zirconium oxide ZrO<sub>2</sub> [P4<sub>2</sub>/nmc] / HSE06 hybrid DFT / volume: 11.2 Å³ per atom [expt.: volume = 11.16 Å³/atom (diffraction)]